{"formula": "monoclinic Sc5GaN6", "sg": "P2/m, no. 10", "xc": "LDA", "atomic volume [A^3/atom]": 10.6}
{"formula": "Nb6PtGa", "sg": "Pm-3", "xc": "r²SCAN", "atomic volume [A^3/atom]": 17.3}
{"formula": "tetragonal Ti2Rh4Ni2B", "sg": "I4/mmm, no. 139", "xc": "GGA-PBEsol", "atomic volume [A^3/atom]": 12.4}
{"formula": "trigonal ScY3Ga2N6", "sg": "P3m1, no. 156", "xc": "MACE-MPA-0+D3(BJ) (machine-learned potential)", "atomic volume [A^3/atom]": 15.2}
{"formula": "ThCl4", "sg": "I41/amd", "xc": "GGA-PBEsol", "atomic volume [A^3/atom]": 26.8, "measured": "volume 26.98 Å³/atom (diffraction)"}
{"formula": "trigonal BaAl2SiSn", "sg": "P3m1, no. 156", "xc": "GGA-PBEsol", "atomic volume [A^3/atom]": 26.3}
{"formula": "tetragonal LaMn2AlGaB", "sg": "P4mm, no. 99", "xc": "GGA-PBEsol", "atomic volume [A^3/atom]": 15.3}
{"formula": "orthorhombic Al6P5As", "sg": "C222, no. 21", "case": "at 2 GPa", "xc": "GFN1-xTB (tight binding)", "atomic volume [A^3/atom]": 20.9}
{"formula": "hexagonal CsZnAs", "sg": "P-6m2, no. 187", "xc": "vdW-DF3-opt2", "atomic volume [A^3/atom]": 29.9}
{"formula": "monoclinic V5Ga", "sg": "P2/m, no. 10", "xc": "GGA-PBEsol", "atomic volume [A^3/atom]": 13.1}
{"formula": "CdHg4Se5", "sg": "I-4m2", "xc": "PET-OMAD-S+D3(BJ) (machine-learned potential)", "atomic volume [A^3/atom]": 27.8}
{"formula": "cubic ZnY3N", "sg": "Pm-3m, no. 221", "xc": "r²SCAN", "atomic volume [A^3/atom]": 21.6}
{"formula": "trigonal Ti2ZrS4Se2", "sg": "P3m1, no. 156", "case": "+1% biaxial strain in the (0001) plane", "xc": "r²SCAN+D3(BJ)", "atomic volume [A^3/atom]": 21.5}
{"formula": "YInGa2N4", "sg": "I-4", "case": "-1.2% biaxial strain in the (001) plane", "xc": "GGA-PBEsol", "atomic volume [A^3/atom]": 13.7}
{"formula": "Heusler FeCo2In", "sg": "Fm-3m", "xc": "GGA-PBEsol", "atomic volume [A^3/atom]": 12.7, "measured": "volume 11.67 Å³/atom (diffraction)"}
{"formula": "tetragonal TiIn3", "sg": "I4/mmm, no. 139", "xc": "AM05", "atomic volume [A^3/atom]": 20.7}